When ScSnSbTe4 (space group R3m) is calculated with DD-PBE0, the calculated smallest direct gap is 0.591 eV. When GaAl₃BSb₅ (space group R3m) is calculated with SevenNet-l3i5 (machine-learned potential), the elastic constant C44 is 17.26 GPa, the Poisson's ratio (Hill average) is 0.343, the Vickers hardness (empirical estimate) is 2.974 GPa, the longitudinal speed of sound in a polycrystal is 4.209 km/s, the transverse speed of sound in a polycrystal is 2.059 km/s and the elastic Debye temperature is 228.0 K. We ran HSE06 on Mg₃TiRh₄ (space group P4/mmm) and found that its calculated band gap is 0.00 eV. When Ba₃As₂O₈ (space group R-3m) is calculated with r2SCAN+D3(BJ) (remark: without LO-TO splitting), the highest zone-center phonon frequency is 842 cm-1. We ran PET-OMat-S (machine-learned potential) on Mo₂RhNi (space group Pmmm) and found that its lowest optical phonon at the zone centre (negative if imaginary) is 110.4 cm⁻¹. When RbKBr₂ (space group Fm-3m) (on the lattice of RbKCl2) is calculated with HSE06, the calculated smallest direct gap is 5.942 eV. When TiSiO₄ (space group Cmmm) (at 5 GPa) is calculated with PBE0, the calculated band gap is 3.44 eV. When PdRh2 (space group I4/mmm) is calculated with PET-OMat-S (machine-learned potential), the lowest optical phonon at the zone centre (negative if imaginary) is 129.0 cm⁻¹. When AlGeTe₂ (space group R-3m) (on the lattice of InGeTe2) is calculated with r2SCAN, the mean distance to the nearest neighbour is 3.026 Å and the mean distance from the Al site to its 6 nearest neighbours is 3.003 Å. When Li2TlBiI4Br2 (space group P1) is calculated with PBEsol, the lowest optical phonon at the zone centre (negative if imaginary) is 29.73 cm⁻¹, the mean electronic relative permittivity is 5.048 and the long-wavelength refractive index (mean over directions) is 2.247. We ran PBEsol on PbSi₄C₅ (space group I-4) and found that its mean electron effective mass is 0.34 m_e. When YPdGa₆ (space group P4/mmm) is calculated with PBEsol, the density is 7.058 g/cm³, the mean distance to the nearest neighbour is 2.581 Å, the lattice constant a is 4.274 Å, the lattice constant c is 7.903 Å and the mean distance from the Y site to its 16 nearest neighbours is 3.296 Å. When LaLuV₂O₈ (space group I-4m2) (on the lattice of LuInV2O8) is calculated with HISS, the lowest optical phonon at the zone centre (negative if imaginary) is -129.9 cm⁻¹. When IrAsTe (space group P2₁3) is calculated with PBEsol, the volume is 19.6 Å³/atom. We ran PBEsol+DMFT on ScCo₃B₂ (space group P6/mmm) (+1% uniaxial strain along [11-20]) and found that its largest lasting moment of a d shell in the paramagnet is 0.133 μB, its largest instantaneous moment of a d shell is 1.410 μB and its mass enhancement of the quasiparticles is 1.299. When CdHg₃SeS₂Te (space group Cm) is calculated with HSE12+SOC, the volume is 28.5 Å³/atom. When LaYO3 (space group P-3m1) (+1% uniaxial strain along [0001]) is calculated with PBEsol, the lowest optical phonon at the zone centre (negative if imaginary) is 69.78 cm⁻¹, the mean lattice thermal conductivity at 300 K is 2.934 W/(m K), the lattice thermal conductivity across the c axis at 300 K is 2.976 W/(m K), the lattice thermal conductivity along the c axis at 300 K is 2.848 W/(m K) and the mean lattice thermal conductivity at 300 K with a single isotope of each element is 2.934 W/(m K). We ran r2SCAN+D3(BJ)-ATM on bcc Na (-2.25% biaxial strain in the (111) plane, other dimensions held) and found that its resistivity times mean free path, ρλ (in the basal plane) is 13.54 10⁻¹⁶ Ω m², its resistivity times mean free path, ρλ (along c) is 13.57 10⁻¹⁶ Ω m², its energy relative to the unstrained cell is 2.230 meV/atom and its mean in-plane stress, positive in tension is -0.476 GPa. When zinc-blende SiGe (+1.2% shear strain between [001] and [110]) is calculated with PBEsol (remark: without LO-TO splitting), the highest zone-center phonon frequency is 408 cm-1. As measured, Si0.5Ge0.5 (diamond-type random alloy, Fd-3m) has a highest zone-centre phonon of 490 cm⁻¹ (film, 300 K, Raman scattering). We ran LC-ωPBE on Ge₂C₃ (space group C2/m) and found that its calculated smallest direct gap is 7.247 eV. When ScNi₄Cu (space group F-43m) (at 6 GPa) is calculated with r2SCAN, the density of states within about 0.2 eV of the Fermi level is 0.970 states/eV per atom. When Al4P3As (space group R-3m) is calculated with r2SCAN, the elastic constant C33 is 183.3 GPa, the elastic constant C44 is 63.67 GPa, the Poisson's ratio (Hill average) is 0.245, the longitudinal speed of sound in a polycrystal is 7.386 km/s, the transverse speed of sound in a polycrystal is 4.292 km/s and the elastic Debye temperature is 555.7 K. We ran PET-OMat-S (machine-learned potential) on CaIrGa₃ (space group I4mm) and found that its bulk modulus is 62 GPa. When AgAl₇ (space group Fm-3m) is calculated with PBEsol, the density of states within about 0.2 eV of the Fermi level is 0.307 states/eV per atom.